DFT results

Ta2AsP [Imm2]; PET-OMAD-S (machine-learned potential); formation energy: -0.81 eV/atom
tungsten dioxide [P2_1/c]; DFT-r2SCAN (remark: doubtful: it includes the strain energy of another functional's geometry); formation energy: -1.79 eV/atom; vs lab value: formation enthalpy = -589.6 kJ/mol, or -2.037 eV/atom (298 K, Kubaschewski thermochemical tables)
Li2TaNbO6 (lithium tantalum niobium oxide) [R3]; DFT-PBEsol (remark: doubtful: it includes the strain energy of another functional's geometry); formation energy: -2.68 eV/atom
hexagonal YPdAl [P-62m]; DFT-PBEsol; formation energy: -0.88 eV/atom
Hf4Se3STe4, sheet; PET-OMAD-S (machine-learned potential); formation energy: -1.09 eV/atom
Cd4Te3S [Pm-3m]; DFT-PBEsol; formation energy: -0.27 eV/atom
MgCdZnO3 [P3m1]; DFT-PBEsol; formation energy: -1.70 eV/atom
GaB2N2As [Cm]; DFT-PBE (remark: doubtful: it includes the strain energy of another functional's geometry); formation energy: -0.09 eV/atom
In2AlP2As [Cm]; PET-OMAD-S (machine-learned potential); formation energy: -0.29 eV/atom
La2ScTiO6 (lanthanum scandium titanium oxide) [I4/m]; DFT-PBEsol (remark: doubtful); formation energy: -3.42 eV/atom
lithium indium telluride [P3m1]; PET-MAD-S 1.6 (machine-learned potential); formation energy: -0.73 eV/atom
TiNbW2Al12 [I4/mmm]; DFT-PBEsol; formation energy: -0.28 eV/atom